Calculated properties

1. AlB2-type MgB$_{2}$: DFT-PBE shear modulus 118 GPa, Young's modulus 280 GPa; vs expt.: shear modulus 115.6 GPa (polycrystal, 295 K, resonant ultrasound spectroscopy), Young's modulus 385 GPa (single crystal, 60 mN load, inclusion grains in sintered sample, nanoindentation)
2. Mg-Pd compound Mg$_{3}$Pd (space group P6$_{3}$/mmc, no. 194): DFT-r2SCAN shear modulus 19 GPa, Young's modulus 53 GPa